Benchmark for C8H5Cl2NO2S4 (P-1)

Volume: calculated: r2SCAN+rVV10 13.87 Å³/atom | expt.: 14.67 Å³/atom (293 K, diffraction)